Formula & Space group & Case & Theory & Result & lab value \\
\hline
NbMoNiAl & F-43m & - & PET-OMat-S (machine-learned potential) & bulk modulus B$_{0}$ 175 GPa & - \\
BaBi$_{2}$Al$_{2}$O$_{7}$ & R32 & - & HSE06 & a-axis length 5.524 angstrom; cell length c 24.28 angstrom; D$_{calc}$ 5.600 g/cc; average nearest-neighbor distance 1.890 angstrom; minimum distance from Bi to its nearest neighbors 2.057 angstrom; maximum distance from Bi to its first-shell neighbors 2.057 angstrom & - \\
zircon-type scandium vanadate & - & P = 4 GPa & HISS & atomic volume 11.3 Å3/atom & ScVO4 (I41/amd) at ambient pressure: volume 11.72 Å³/atom (diffraction) \\
Si$_{2}$SO$_{3}$ & C2 & - & r²SCAN & mean nearest-neighbour (NN) distance of sulfur for a coordination number of 2 2.113 angstrom; mean nearest-neighbour (NN) distance of oxygen for a coordination number of 2 1.620 angstrom & - \\
ordered SbScSe$_{0.5}$S$_{1.5}$Te & Cm & - & PBE0 & calculated E$_{g}$ 1.79 eV & - \\
CsKNa2Te2 & P4mm & +2.4% biaxial strain in the (110) plane, other dimensions held & mBEEF & E$_{strained}$ − E$_{unstrained}$ 4.077 meV/atom; avg. in-plane stress (+ = tension) 0.759 GPa & - \\
Na$_{2}$Al$_{2}$OSe$_{3}$ & C2 & - & r2SCAN+D4 & atomic volume 21.7 Å3/atom & - \\
Ca3SSe2 & P-3m1 & - & optPBE-vdW & softest optical mode frequency at q = 0 (negative if unstable) 96.19 cm⁻¹ & - \\